Calculated properties

## Au$_3$Ag (space group Cmmm)
DFT-HSE06 results
mean atomic volume: 18 A^3/atom

## YZn$_2$Al$_3$ (space group P6/mmm)
r2SCAN+SOC results
E$_f$: -0.3 eV/atom

## Mo$_2$PtRh (space group P4/mmm)
DFT-r2SCAN results
E$_f$: -0.3 eV/atom

## Ca$_6$Se$_4$S (space group C2)
DFT (LDA) results
remark: doubtful: it includes the strain energy of another functional's geometry
mixing energy relative to Ca$_6$S$_5$ and Ca$_6$Se$_5$ in the C2/m structure: 4.487 meV atom⁻¹

## Al$_2$S$_3$ (space group R$\bar{3}$)
PBEsol0 results
calculated bandgap energy: 3.8 eV
observed: Al2S3 (P61): band gap 4.1 eV

## Au$_2$CdSiSe$_2$STe (space group Cm)
DFT (LDA) results
remark: doubtful: it relaxed to a cell whose proportions differ from the given one's by over 8%
mean atomic volume: 24 A^3/atom

## tetragonal Cs2MgPbTe4 (space group I-42m, #121)
DFT-PBEsol results
remark: without LO-TO splitting
highest phonon wavenumber at q = 0 (without LO–TO splitting): 233 1/cm

## Zr$_2$Ga (space group I4/mmm)
PET-OMAD-S (machine-learned potential) results
mean atomic volume: 19 A^3/atom
observed: Zr2Ga (I4/mcm): volume 20.39 Å³/atom (diffraction)